| Compound | Space group | Case | Theory | Remark | Result | experiment |
|---|---|---|---|---|---|---|
| cubic perovskite HfO3Sn | - | - | PBEsol | - | B0 182 GPa | - |
| BaRbFe4As4 | Cmmm | spins alternating (001) planes | PBE | - | average volume per atom 20.5 Å³/atom | - |
| titanium disulphide | No. 164 | - | LDA | - | lowest zone-centre optic mode frequency (negative when imaginary) 197.3 cm⁻¹ | - |
| InSe | Pnnm | on the lattice of InS | PBE | - | elastic-constant Debye temperature TD 192.8 K | unstrained InSe (hexagonal): Debye temperature = 190 K |
| trigonal tellurium | - | -2% (0001) biaxial strain | PBE+D3(BJ) | without LO-TO splitting | highest optical phonon frequency at Γ 124 cm⁻¹ | unstrained Te (trigonal, P3121): highest zone-centre phonon = 140 cm⁻¹ (300 K, Raman scattering) |
| R-niobia | - | - | PET-MAD-S 1.6 (machine-learned potential) | - | average volume per atom 14.0 Å³/atom | volume = 14.64 Å³/atom (diffraction) |
| GeMg2O6Sn | No. 146 | - | PBE | - | effective mass of electrons 0.31 mₑ | - |
| AlAsBN | No. 160 | - | PBEsol | - | cell length a 3.251 Å; length of lattice vector c 16.25 Å; crystal density 4.243 g/cm³; mean NN distance 1.791 Å; min. N–1NN distance 1.581 Å; maximum first-shell N–neighbour separation r_max 1.581 Å | - |
| GeSi7W4 | No. 38 | 4 GPa | vdW-DF-cx | - | mean density of states in a window of roughly ±0.4 eV centred on EF 0.124 states/eV per atom | - |
| CoFeMn | No. 107 | - | PBEsol | doubtful | length of lattice vector c 8.534 Å | - |
| GeMg3O4 | No. 65 | - | PBE | - | B0 139 GPa | - |
| Mo2Se6Te2TiW | No. 8 | -1% (100) biaxial strain | PBE+D3(BJ) | - | average volume per atom 20.7 Å³/atom | - |
| Al3GaO8Zn2 | No. 8 | - | MACE-MPA-0+D3(BJ) (machine-learned potential) | - | B0 193 GPa | - |
| CoPd | R-3m | at 4.5 GPa | MEAM (force field) | - | average volume per atom 12.9 Å³/atom | - |
| LuScNi4O8 | C2/m | - | PET-OMat-S (machine-learned potential) | - | lowest zone-centre optic mode frequency (negative when imaginary) -58.14 cm⁻¹ | - |
| CFeO2Sr | No. 123 | ε_[001] = +1.5%, uniaxial | CHGNet 0.3.0 (machine-learned potential) | - | average volume per atom 12.3 Å³/atom | - |
| CoIrSi2 | No. 31 | - | SCAN | - | mean density of states in a window of roughly ±0.2 eV centred on EF 0.360 states/eV per atom | - |
| AlGaIn2Sb4 | No. 115 | ε_[001] = +3%, uniaxial | PBE+D3(BJ) | - | average volume per atom 32.0 Å³/atom | - |
| HgMgTe3Zn | No. 156 | -1.5% (0001) biaxial strain | LDA | - | strain energy Es 3.703 meV/atom; mean biaxial stress (tension positive) -1.239 GPa | - |
| CsHg4K3Sb4 | No. 10 | ε_[100] = +1.5%, uniaxial | PBE | - | longitudinal stress in uniaxial tension (+) or compression (−) 0.434 GPa | - |
| Zn2HfSnO6 | R3 | +0.8% biaxial strain in the (11-20) plane | PBE | - | effective mass of electrons 0.28 mₑ | - |
| copper indium oxide | No. 99 | 16 GPa | PBE | - | mean density of states in a window of roughly ±0.2 eV centred on EF 0.256 states/eV per atom; ⟨vF⟩ 6.222 10⁵ m/s | - |
| NaSH | P21/m | - | PBEsol+D3(BJ) | - | relative energy vs. the Pbcm polymorph -1.53 meV/atom | - |
| Al4P3Sb | No. 160 | ε_[0001] = +2%, uniaxial | PBE | - | mean ε_trans -0.392 % | - |